Compound & Symmetry & Case & Method & Remark & Atomic volume [Å^3/atom] & expt. \\
\hline
LiHg2AlSe4 & I-4 & - & hybrid DFT (HSE06) & - & 26.0 & - \\
Fe5Pt6Pd & Cmmm & - & DFT-PBEsol & - & 13.7 & - \\
Rb4ZrTiSb4 & I222 & - & DFT (r2SCAN) & - & 42.5 & - \\
C4H6S4 & P2_1/c & - & rVV10 & - & 12.6 & volume 13.47 Å³/atom (293 K, diffraction) \\
Mn5Fe2Pt7 & P4/mmm & - & PET-OMat-S (machine-learned potential) & not the ground state & 14.9 & - \\
D019 MoCo3 & - & - & EAM (force field) & - & 12.2 & volume 11.69 Å³/atom (diffraction) \\
montroydite (HgO) & Pnma & +1.5% uniaxial strain along [100] & PET-OMat-S+D3(BJ) (machine-learned potential) & - & 17.0 & unstrained HgO (Pnma): volume 16.07 Å³/atom (diffraction) \\
Y2C electride & R-3m & - & DFT (r2SCAN) & - & 23.2 & volume 22.71 Å³/atom (diffraction) \\
orthorhombic CsPbBr3 & - & - & SevenNet-0 (machine-learned potential) & - & 40.8 & volume 39.66 Å³/atom (293 K, diffraction) \\
TaMo2Se6 & Cm & -2.4% biaxial strain in the (001) plane & r2SCAN+D3(BJ) & - & 20.1 & - \\
Ta2Cu2C & R-3m & - & r2SCAN+SOC & - & 13.5 & - \\
Ti4VC2N3 & R3m & - & GFN1-xTB (tight binding) & - & 9.0 & - \\
UPd4Al & F-43m & - & rMS-RPBEl & - & 16.9 & - \\
Sr4PdCuZn2 & P-6m2 & - & PET-OMat-S (machine-learned potential) & - & 33.8 & - \\
HgIn4Sb4S & R3m & - & DFT-PBEsol & - & 33.0 & - \\
CH4Sb2Te & P2_12_12 & at 0.5 GPa & rVV10 & - & 23.7 & - \\